First-principles data

Formula & Space group & Functional & V/N [Å3/atom] & measured \\
\hline
K2SiTe3O12 & R-3m & DFT-r2SCAN & 13.2 & - \\
Pb6O4(BO3)(NO3) & Pmmn & r2SCAN+rVV10 & 16.8 & volume 17.03 Å³/atom (293 K, diffraction) \\
Ti$_4$C$_2$ON & P2/m, #10 & DFT-r2SCAN & 9.9 & - \\
CaThRh$_4$ & F-43m, #216 & DFT-r2SCAN & 18.0 & - \\
CuUCl$_5$ & C2/c, #15 & r2SCAN+U & 30.2 & - \\
ScCoSi$_2$ & Pnma, #62 & DFT-r2SCAN & 13.8 & - \\
ZrNiIn$_5$ & P4/mmm, #123 & DFT-r2SCAN & 21.1 & - \\
Zr2NbPt9 & P4/mmm & DFT-r2SCAN & 16.1 & - \\